Computed values

CoPdSi₂ in P2₁, +1% biaxial strain in the (100) plane by DFT-PBEsol => average volume per atom 12 Å^3/atom
InGaAl₂P₄ in R3m, -1.5% uniaxial strain along [0001] by DFT-PBEsol => average volume per atom 21 Å^3/atom
ZrSnO₄ in Pmn2₁ by DFT-PBEsol => average volume per atom 12 Å^3/atom
ordered In₀.₅Sc₀.₅N in R3m by DFT (LDA) => average volume per atom 15 Å^3/atom
27R-silicon carbide, -1% uniaxial strain along [1-100] by DFT-PBEsol => average volume per atom 10 Å^3/atom [observed: unstrained SiC (27-layer polytype, R3m): volume = 10.34 Å³/atom (diffraction)]
ordered Sc₀.₅Al₀.₅N in P4/mmm, at 6 GPa by DFT-PBEsol => average volume per atom 10 Å^3/atom
Li₂GeMoO₆ in R3̄ by PET-OMat-S (machine-learned potential) => average volume per atom 10 Å^3/atom
MnCoPd₃Cu₃ in P4̄m2 by DFT-PBE => average volume per atom 14 Å^3/atom